Task: estimate the DFT (PBEsol) result for α-niobium subcarbide (Pnma) (+1.6% uniaxial strain along [010]).
Answer: volume per atom 13.8 Å³ per atom

Task: estimate the DFT (PBE) result for Hf2MoN3 (P-3m1).
Answer: volume per atom 11.2 Å³ per atom

Q: What does DFT (PBEsol) give for Ag4AuCuSn2 (Amm2)?
A: The volume per atom is 17.6 Å³ per atom.

Q: What does PET-OMat-S+D3(BJ) (machine-learned potential) give for WMoS2Se2 (P-6m2) (+1% uniaxial strain along [1-100])?
A: The volume per atom is 18.7 Å³ per atom.

Q: What does DFT (PBEsol) give for AsTe (Fm-3m)?
A: The volume per atom is 25.4 Å³ per atom.

Task: estimate the r2SCAN meta-GGA result for Ag12Sn3Sb (Pmm2) (-4.5% uniaxial strain along [100]).
Answer: volume per atom 18.8 Å³ per atom

Task: estimate the BLYP result for Mg3CdO4 (Pm-3m) (-1% biaxial strain in the (001) plane).
Answer: volume per atom 11.3 Å³ per atom

Task: estimate the DFT-LDA result for Al3PSb2 (Imm2).
Answer: volume per atom 25.3 Å³ per atom

Task: estimate the DFT (PBEsol) result for NbTi2Si2Ge (P2/m) (+3% biaxial strain in the (001) plane).
Answer: volume per atom 15.7 Å³ per atom

Task: estimate the RPBE result for sodium tetrafluoroantimonate (R-3m).
Answer: volume per atom 15.7 Å³ per atom
In experiments on NaSbF4 (P21/c), the volume is 15.89 Å³/atom (diffraction).

Task: estimate the r2SCAN meta-GGA result for BaFe2P2O8 (P-1) (+0.8% uniaxial strain along [010]) (remark: doubtful: the cell's symmetry or starting geometry may have kept it from a lower structure).
Answer: volume per atom 12.3 Å³ per atom

Q: What does DFT (PBE) give for Cs3CoBr5 (I4/mcm) (-2% biaxial strain in the (001) plane)?
A: The volume per atom is 40.7 Å³ per atom.
In the lab, unstrained Cs3CoBr5 (I4/mcm) shows a volume of 37.39 Å³/atom (diffraction).